ordered Zn0.5Hg0.5S in P-4m2, uniaxial strain ε = +1.5% along [100] | DFT-PBE | V/N: 23.7 Å3/atom
B2 AuMg in Pm-3m | DFT-PBE | V/N: 18.0 Å3/atom [expt.: volume = 17.48 Å³/atom (diffraction)]
AgIn3 in I4/mmm, (001)-plane biaxial strain: +1% | DFT (LDA) | V/N: 22.1 Å3/atom
CuGaSn in I4mm | PET-OMat-S (machine-learned potential) | V/N: 18.9 Å3/atom
HfTa4C5 in C2/m, uniaxial strain ε = -0.8% along [010] | PET-MAD-S 1.6 (machine-learned potential) | V/N: 11.3 Å3/atom
Al8Te3Se3S2 in P3m1 | PBE+D3(BJ) | V/N: 25.8 Å3/atom
cubic perovskite BaFeO3, ↑↓↑↓ spin stacking of (111) planes | DFT-PBE | V/N: 12.6 Å3/atom [expt.: BaFeO3 (R3m): volume = 13.08 Å³/atom (293 K, diffraction)]
8H-SiC in P63mc, -1.5% uniaxial strain along [11-20] | MACE-MPA-0+D3(BJ) (machine-learned potential) | V/N: 10.2 Å3/atom [expt.: unstrained SiC (8-layer polytype, P63mc): volume = 10.34 Å³/atom (diffraction)]